| Formula | Space group | Case | Method | Remark | Calculated energy gap [eV] | experiment |
|---|---|---|---|---|---|---|
| NbWMo2Se8 | Pmm2 | - | DFT (LDA) | - | 0.00 | - |
| chalcopyrite-type CuPN2 | - | under uniaxial strain of +2.25% in the [110] direction | r2SCAN50 | - | 6.58 | - |
| La2ZnHfO6 | R-3 | - | PBEsol+U | - | 4.25 | - |
| BaPdZnSi | R3m | - | hybrid DFT (HSE06) | - | 0.00 | - |
| cubic BaFeO3 | Pm-3m | under biaxial strain of +1.2% in the (111) plane | hybrid DFT (HSE06) | - | 0.00 | - |
| TiNbGaAl | Pmmm | - | DFT (PBEsol) | - | 0.00 | - |
| ZnWO4 (zinc tungsten oxide) | I4_1/a | - | hybrid DFT (HSE06) | - | 3.41 | - |
| ordered Mg0.5Cd0.5S0.5Se0.5 | P3m1 | under biaxial strain of +3% in the (0001) plane | M05-2X | - | 4.53 | - |
| MgAl3 | Fmmm | - | HSE12 | - | 0.00 | - |
| Sr2AlVO6 | Fm-3m | in the unit cell of Sr2AlTaO6 | OFR2 | - | 1.21 | - |
| BeCd3Se4 | P-43m | - | hybrid DFT (HSE06) | - | 2.07 | - |
| Mg3Zn2O5 | R-3m | +1.6% biaxial strain in the (0001) plane, other dimensions held | DFT (PBEsol) | - | 2.63 | - |
| AlBP2 | R3m | at 2 GPa | PBE0 | - | 1.93 | - |
| BaMgB2O5 | C2 | - | r2SCAN+D3(BJ) | - | 5.12 | - |
| YSc2AlN4 | R-3m | under biaxial strain of -0.8% in the (10-10) plane | M06-SX | - | 1.38 | - |
| Nb4AlSiN2 | P-6m2 | - | PBEsol+DMFT | - | 0.00 | - |
| CsBiN | C2/m | under biaxial strain of +1% in the (010) plane | AM05 | - | 0.00 | - |
| TaHf2S2Se4 | P3m1 | - | rVV10 | - | 0.00 | - |
| kesterite MgCu2SnSe4 | - | +4.5% shear deformation between [110] and [001] | hybrid DFT (HSE06) | - | 0.89 | - |
| AlBiO4 | Cmmm | - | hybrid DFT (HSE06) | - | 1.38 | - |
| CaCo2O6 | P-31m | under uniaxial strain of +1.5% in the [11-20] direction | hybrid DFT (HSE06) | doubtful: the cells may be in different spin or electronic states, so their differences needn't come from the stated change | 0.00 | - |
| MgV2O6 (magnesium metavanadate) | C2/m | -3.6% strain along [100], no Poisson relaxation | hybrid DFT (HSE06) | doubtful: a label or description may not fit the structure that was computed | 4.26 | - |
| SrTe | P63/mmc | -2.4% uniaxial strain along [11-20] | hybrid DFT (HSE06) | - | 2.50 | unstrained SrTe (Fm-3m): smallest direct gap = 3.6 eV (optical spectroscopy) |
| BiSAt | P2_1/m | - | HLE16 | - | 2.05 | - |